BaLaMnO$_{4}$ in Aem2, No. 39 was studied in PBE+U, where its unit-cell edge length a equals 5.632 Å, its cell parameter along the b axis equals 5.592 Å and its c-axis length equals 13.19 Å. As measured, unstrained BN (hexagonal, AA' stacking, P63/mmc) has a highest zone-centre phonon of 1367 cm⁻¹ (infrared spectroscopy). Within r2SCAN+rVV10, boron nitride in Fmm2, No. 42 (-2% [010] uniaxial strain) (remark: without LO-TO splitting) is found to have a highest Γ-point phonon frequency of 1364 cm^-1. AuCoSe2 in Amm2 was studied in GGA-PBEsol, where its calculated bandgap energy equals 0.0 eV. Within GGA-PBE, NaBiS2 in R-3m is found to have a relative energy E$_{rel}$ (reference: P4/mmm structure) of -100.2 meV atom⁻¹. Measurements on Li2S (Fm-3m) find a formation enthalpy of -441.4 kJ/mol (298 K). Within PET-OMAD-S (machine-learned potential), dilithium sulfide in Pn$\bar{3}$m, No. 224 is found to have a ΔE$_{f}$ of -1.0 eV atom⁻¹. Within DFT-LDA, 4H-stannic sulfide is found to have a V/N of 22 A^3/atom. Within MACE-MPA-0+D3(BJ) (machine-learned potential), ScLuO$_{3}$ in R32, No. 155 is found to have a V/N of 13 A^3/atom. cubic lead hafnium oxide was studied in GGA-PBEsol, where its electron effective mass equals 0.26 m_e. W3S5Se in Cm (+2% biaxial strain in the (001) plane) was studied in HSE06@PBE, where its calculated minimum direct energy gap equals 1.245 eV. W$_{2}$AlN in P6$_{3}$/mmc, No. 194 was studied in r2SCAN meta-GGA, where its average DOS within approximately ±0.2 eV of the Fermi level equals 0.449 states/eV per atom. Within GGA-PBEsol, WHf$_{2}$SiO$_{8}$ in P3m1, No. 156 (pressurized to 4 GPa) is found to have a relative volume change of -3.908 %. Within HSE06@PBE, silver plumbite in C2/c, No. 15 (-1% [100] uniaxial strain) is found to have a calculated minimum direct energy gap of 2.739 eV.